Calculated properties

Within DFT (r2SCAN), tetragonal Zr₄GaP [P4/mcc, tetragonal] is found to have a bulk elastic modulus of 126 GPa.
Within r²SCAN+rVV10, rhombohedral CaSn₄Te₅ [R3̄m, rhombohedral] is found to have a bulk elastic modulus of 46 GPa.
orthorhombic PbCr₂TeO₈ [Cmmm, orthorhombic] was studied in r²SCAN+U, where its bulk elastic modulus equals 202 GPa.
Within DFT (r2SCAN), TbAuSb2 [P4/nmm] is found to have a bulk elastic modulus of 78 GPa.
Within r²SCAN+rVV10, monoclinic MgTeO₄ [P2/c, monoclinic] is found to have a bulk elastic modulus of 146 GPa.
tetragonal CsAu₃Pb₄ [P4/mmm, tetragonal] was studied in DFT (r2SCAN), where its bulk elastic modulus equals 46 GPa.
Within r²SCAN+rVV10, orthorhombic K₃In₄Bi₄ [Immm, orthorhombic] is found to have a bulk elastic modulus of 30 GPa.
trigonal Sc₃MgIr₂ [P3̄m1, trigonal] was studied in DFT (r2SCAN), where its bulk elastic modulus equals 126 GPa.
Within DFT (r2SCAN), LiCoSbO4 [Imma] is found to have a bulk elastic modulus of 109 GPa.
Within DFT (r2SCAN), orthorhombic TiTa₆W₅ [Amm2, orthorhombic] is found to have a bulk elastic modulus of 233 GPa.
half-Heusler TiPtGe [F-43m] was studied in r²SCAN+rVV10, where its bulk elastic modulus equals 172 GPa.
Within r²SCAN+rVV10, cubic ordered Sn₀.₁₂₅Si₀.₈₇₅ [P4̄3m, cubic] is found to have a bulk elastic modulus of 88 GPa.
Within DFT (r2SCAN), monoclinic Ag₈Au₃ [C2/m, monoclinic] is found to have a bulk elastic modulus of 116 GPa.
Y3Co2B2N3 [I4/mmm] was studied in DFT (r2SCAN), where its bulk elastic modulus equals 199 GPa.
Within DFT (r2SCAN), tetragonal NbSiO₄ [I4₁/amd, tetragonal] is found to have a bulk elastic modulus of 218 GPa.
Within DFT (r2SCAN), RuTaO4 [Cmmm] is found to have a bulk elastic modulus of 249 GPa.
Within DFT (r2SCAN), tetragonal CuCoBr₄ [I4̄, tetragonal] is found to have a bulk elastic modulus of 10 GPa.
Cd2SiO4 [Pnma] was studied in DFT (r2SCAN), where its bulk elastic modulus equals 71 GPa. When Cd2SiO4 (Fddd) is measured, the bulk modulus is 119.5 GPa (by diffraction, on a single crystal).
Within r²SCAN+rVV10, In3GaO6 [R3] is found to have a bulk elastic modulus of 190 GPa.
Pr3GaSe2 [Immm] was studied in DFT (r2SCAN), where its bulk elastic modulus equals 66 GPa.
orthorhombic Cs₂AgZn(SCN)₅ [Pmn2₁, orthorhombic] was studied in r²SCAN+rVV10, where its bulk elastic modulus equals 17 GPa.
rhombohedral gadolinium chromium borate was studied in DFT (r2SCAN), where its bulk elastic modulus equals 193 GPa.
monoclinic Hf₆PtC₄ [C2/m, monoclinic] was studied in DFT (r2SCAN), where its bulk elastic modulus equals 185 GPa.
Within r²SCAN+rVV10, orthorhombic La₃SiSb [Cmmm, orthorhombic] is found to have a bulk elastic modulus of 57 GPa.
Within r²SCAN+U, spinel MgIn2O4 [Fd-3m] is found to have a bulk elastic modulus of 148 GPa.
orthorhombic LaCrOS₂ [Pnma, orthorhombic] was studied in DFT (r2SCAN), where its bulk elastic modulus equals 97 GPa.
monoclinic KCrSnS₄ [Pm, monoclinic] was studied in DFT (r2SCAN), where its bulk elastic modulus equals 38 GPa.
monoclinic Mn₃Al₂B₂ [P2/m, monoclinic] was studied in DFT (r2SCAN), where its bulk elastic modulus equals 123 GPa.
triclinic ordered GeTe₀.₂₅S₀.₇₅ [P1̄, triclinic] was studied in r²SCAN+rVV10, where its bulk elastic modulus equals 27 GPa.
Within DFT (r2SCAN), tetragonal YMn₄Ga₄Al₄ [I4/mmm, tetragonal] is found to have a bulk elastic modulus of 86 GPa.
monoclinic TlIn₅S₆ [P2₁/m, monoclinic] was studied in r²SCAN+rVV10, where its bulk elastic modulus equals 41 GPa.
Within DFT (r2SCAN), Mo5Mn [P4/mmm] is found to have a bulk elastic modulus of 222 GPa.